Simulation summary

At the DFT-r2SCAN level, the cubic PdRuAs (110) surface in F-43m, No. 216 (d_slab = 10.1 Å) shows a calculated energy band gap of 0.0 eV.
At the PET-OMat-S+D3(BJ) (machine-learned potential) level, monoclinic NiZn2Ba3O6 in C2, No. 5 shows a transverse acoustic velocity vT in polycrystalline form of 2.342 km s⁻¹ and a Debye temperature ΘD from the average sound velocity of 304.1 K.
At the r2SCAN+SOC level, the tetragonal AgRh2Si (110) surface in P4/mmm, No. 123 (d_slab = 6.1 Å) shows a DOS near EF (about ±0.2 eV) of 0.691 states/eV per atom.
According to DFT (LDA), UFe4Al8 in C2/m has a DOS near EF (about ±0.4 eV) of 1.058 states/eV per atom, a spin polarization near EF of 21.80 % and a largest on-site spin moment of 1.188 Bohr magnetons. As measured, UFe4Al8 (I4/mmm) has an ordered moment of 1.08 μB (single crystal, for Fe, 4.2 K, single-crystal neutron diffraction).